DFT results

SevenNet-0 (machine-learned potential) gives RhPt$_{5}$ (C2/m) (uniaxially strained by +3.6% along [100]) a volume of 16 Å³ per atom.
PET-OMat-S (machine-learned potential) predicts that HfAuAgZn (F$\bar{4}$3m) has a volume of 18 Å³ per atom.
PET-OMAD-S (machine-learned potential) gives PtSn (P2$_{1}$3) a volume of 19 Å³ per atom. In experiments on PtSn (P63/mmc), the volume is 19.91 Å³/atom (diffraction).
LDA gives Zn2KBO3Cl2 (R32, #155) a volume of 19 Å³ per atom.
GGA-PBEsol predicts that AlB2-type ScB$_{2}$ (P6/mmm) (+1.6% (0001) biaxial strain) has a volume of 10 Å³ per atom. In the lab, unstrained ScB2 (P6/mmm) shows a volume of 10.08 Å³/atom (diffraction).
HSE gives TiSi (P4/mmm) a volume of 14 Å³ per atom.
rev-vdW-DF2 gives Lu$_{2}$PdAg (P4/mmm) a volume of 21 Å³ per atom.
MS2 gives KRbNa$_{2}$S$_{2}$ (P4mm) a volume of 27 Å³ per atom.
r²SCAN predicts that IrAgTe$_{4}$ (P2/m) (at 1 GPa) has a volume of 27 Å³ per atom.
r²SCAN predicts that Na$_{3}$VS$_{2}$Se$_{2}$ (Fmm2) has a volume of 23 Å³ per atom.
r²SCAN predicts that HfSe (P6$_{3}$/mmc) has a volume of 19 Å³ per atom.
HSE gives HfMo5 (P4/mmm) a volume of 16 Å³ per atom.
PET-OMAD-S (machine-learned potential) gives SnO2 (Fddd) a volume of 14 Å³ per atom. In experiments on SnO2 (P42/mnm), the volume is 11.91 Å³/atom (diffraction).
LDA predicts that Na$_{2}$CuAs (Cmcm) has a volume of 19 Å³ per atom.
MS1 gives Sn3Te2Se (P-3m1) a volume of 30 Å³ per atom.
Stillinger-Weber (force field) gives Cd5SSeTe3 (Cm) a volume of 31 Å³ per atom.
r2SCAN+D3(BJ)+SOC gives Zr$_{2}$HgN (Cmcm) a volume of 17 Å³ per atom.
PET-OMat-S (machine-learned potential) gives Na$_{2}$CuPS$_{4}$ (I$\bar{4}$2m) a volume of 22 Å³ per atom.
r²SCAN predicts that SrPt4Ag (F-43m) has a volume of 19 Å³ per atom.
PET-OMat-S (machine-learned potential) gives CsMgInBr2Cl4 (C2) a volume of 35 Å³ per atom.
PET-OMAD-S (machine-learned potential) predicts that Sc2InAlN4 (P2/m) (+3.6% uniaxial strain along [100]) has a volume of 11 Å³ per atom.
GGA-PBEsol gives Rb2CaZnF6 (Fm-3m) a volume of 15 Å³ per atom.
GFN1-xTB (tight binding) predicts that wurtzite BP (P63mc) (+0.75% biaxial strain in the (11-20) plane) has a volume of 12 Å³ per atom. Experimentally, unstrained BP (F-43m) has a volume of 11.68 Å³/atom (diffraction).
EAM (force field) predicts that AgTi (P-6m2) has a volume of 18 Å³ per atom. Experimentally, AgTi (P4/mmm) has a volume of 17.17 Å³/atom (diffraction).
GGA-PBEsol predicts that LaMgPd$_{2}$Zn (I$\bar{4}$m2) has a volume of 20 Å³ per atom.
GGA-PBEsol gives ZrRhP (F$\bar{4}$3m) a volume of 17 Å³ per atom.
MS1 predicts that Al$_{5}$As$_{4}$Sb (I$\bar{4}$m2) (uniaxially strained by -0.5% along [001]) has a volume of 24 Å³ per atom.
HSE06+D3(BJ) predicts that CoAsO$_{4}$ (C2/m) (at 4 GPa) has a volume of 9 Å³ per atom.
LDA gives Cs2GeF6 (Fm-3m) a volume of 18 Å³ per atom. Experiment gives it a volume of 20.18 Å³/atom (diffraction).
rev-vdW-DF2 predicts that MgAl2Se4 (P-42m) has a volume of 25 Å³ per atom.
r²SCAN predicts that AgLa (Pm-3m) has a volume of 28 Å³ per atom. Experiment gives it a volume of 26.58 Å³/atom (diffraction).
r²SCAN predicts that Li$_{3}$Sc$_{3}$Ag$_{3}$Al$_{2}$Ga (Imm2) has a volume of 17 Å³ per atom.